Simulation summary

Calculations on a nanosheet of ordered Sb<sub>2</sub>Te<sub>1.75</sub>S<sub>1.25</sub> with PBE0@PBE yield a computed band gap of 1.90 eV.
With PBEsol, we obtain for the (001) surface of rutile HfO<sub>2</sub> (thickness t = 8.0 Å) a computed band gap of 3.23 eV. When bulk HfO2 (phase not stated) is measured, the band gap is 5.8 eV.
With PBE, we obtain for the (110) surface of ZB GaAs (thickness t = 6.1 Å) a computed band gap of 0.37 eV. Experiment gives bulk GaAs (cubic, F-43m) a band gap of 1.4 eV (298 K).
Calculations on CaMg<sub>3</sub>F<sub>8</sub> in Pm-3m with PBEsol yield a computed band gap of 5.93 eV.
Calculations on a nanosheet of GeO in P4/nmm (2-layer) with rev-vdW-DF2 yield a computed band gap of 1.48 eV.
Calculations on TiO<sub>2</sub> in P6<sub>2</sub>22 with rSCAN yield a computed band gap of 3.87 eV. Measurements on TiO2 (phase not stated) find a band gap of 3.0 eV (bulk).
Calculations on ordered Sn<sub>0.25</sub>Si<sub>0.75</sub> in P2<sub>1</sub>/m with RPBE yield a computed band gap of 0.00 eV.
Calculations on the (11-20) surface of ordered Ga<sub>0.75</sub>Al<sub>0.25</sub>As in P3m1 (thickness t = 10.0 Å) with HSE06@PBE yield a computed band gap of 1.93 eV. As measured, Ga0.75Al0.25As (alloy, F-43m) has a band gap of 1.81 eV (film, 300 K, direct, reflectivity).
Calculations on Be<sub>2</sub>ZnF<sub>6</sub> in C222 with PBE+D3(BJ) yield a computed band gap of 5.90 eV.
With r²SCAN, we obtain for the (11-20) surface of MgCd<sub>2</sub>Zn<sub>2</sub>Te<sub>5</sub> in R3m (thickness t = 6.7 Å) a computed band gap of 2.15 eV.
Calculations on the (110) surface of BNbO<sub>4</sub> in I4<sub>1</sub>/amd (thickness t = 6.5 Å) with HSE06@PBE yield a computed band gap of 4.84 eV.
Calculations on the (001) surface of MnP-type NiSi (thickness t = 8.3 Å) with r²SCAN yield a computed band gap of 0.00 eV. Measurements on bulk NiSi (Pnma) find a band gap of 0 eV (a metal, no gap).